Computed values

r²SCAN+U predicts that AgMn(PO4)2 [P-1] has a G of 36.1 GPa, a Young's modulus of 79.6 GPa, a Poisson's ratio ν of 0.10, a ρ of 3.88 g/cm^3, a bulk modulus under hydrostatic loading of 22.8 GPa and an AU of 4.0.

r²SCAN+U+rVV10 gives NiMn5O12 [C2/m] a nickel 3d occupation number per atom of 8.0, a band center ε_3d − E_VBM of occupied Ni states of -3.68 eV, a manganese 3d occupation number per atom of 4.8, a band center ε_3d − E_VBM of occupied Mn states of -3.86 eV, an oxygen 2p occupation number per atom of 4.8 and a band center ε_2p − E_VBM of occupied O states of -2.93 eV.

r²SCAN predicts that LaPdAu [P-62m] has an Im ε_inter at ħω = 3 eV of 14 and an Im ε_inter at ħω = 5 eV of 9.0.

r²SCAN+rVV10 gives TmAgTe2 [P-3m1] a band center ε_5p − E_VBM of occupied Te states of -2.77 eV.

r²SCAN gives Ca2Pd4GaSb3 [P-4m2] a first-neighbor distance r(Pd–Sb) of 2.60 Å, a first-neighbor distance r(Pd–Ga) of 2.62 Å and a first-neighbor distance r(Ca–Sb) of 3.35 Å.

r²SCAN predicts that Hf2ZrTaFe8 [P3m1] has an enthalpy of formation of -0.18 eV per atom.

r²SCAN predicts that HfCoNi2 [P4/mmm] has a volume scaling exponent of the magnetic moment of 1.77 and a bulk modulus under hydrostatic loading of 193 GPa.

r²SCAN+rVV10 predicts that K2VP2S7 [C2/m] has a cell volume per atom of 24.3 Å^3/atom.

r²SCAN+rVV10 predicts that C25H28O4 [P1] has an elastic tensor component C11 of 17.9 GPa, an elastic tensor component C12 of 10.8 GPa, an elastic tensor component C13 of 8.7 GPa, an elastic tensor component C22 of 28.0 GPa, an elastic tensor component C23 of 5.6 GPa and an elastic tensor component C33 of 27.1 GPa.

r²SCAN predicts that Pd4Zn3Si [I4/mmm] has a G of 30.9 GPa, a Young's modulus of 87.4 GPa, a Poisson's ratio ν of 0.41, a ρ of 9.74 g/cm^3, a bulk modulus under hydrostatic loading of 164 GPa and an AU of 10.

r²SCAN predicts that ScPd3Au3 [R-3] has a L* of 79, a CIELAB red-green coordinate a* of 1, a b* of 1 and a CIELAB chroma C* of 1.

r²SCAN gives Sr2Ag2In [C2/c] a silver 4d occupation number per atom of 9.9, an occupied Ag 4d band center relative to the Fermi level of -4.96 eV, an indium 5s occupation number per atom of 1.6, an occupied In 5s band center relative to the Fermi level of -5.32 eV, an indium 5p occupation number per atom of 3.2 and an occupied In 5p band center relative to the Fermi level of -1.45 eV.

r²SCAN+rVV10 gives NbVSe4 [P2/m] a mean Bader basin volume V_Bader of Nb of 13.0 Å3, a mean Bader basin volume V_Bader of V of 10.0 Å3 and a mean Bader basin volume V_Bader of Se of 27.3 Å3.

r²SCAN gives ScNi2Pt [P4/mmm] an electronic DOS at the Fermi energy of 0.59 per eV per atom.

HSE gives Co(IO3)2 [P21] a computed band-gap energy of 3.69 eV. In experiments on it, the band gap is 3.7 eV (powder, optical absorption edge).

r²SCAN gives La12Al5Sn [Immm] a plasma energy of 1.25 eV, a r.m.s. Fermi speed of 1.54 ×10⁵ m/s, a figure of merit ρ0λ of 52.5 ×10⁻¹⁶ Ω m², a smallest intraband plasma frequency of 1.15 eV, a highest plasma frequency ωp in any direction of 1.32 eV and a product of resistivity and electron mean free path along the most favourable axis of 46.0 ×10⁻¹⁶ Ω m².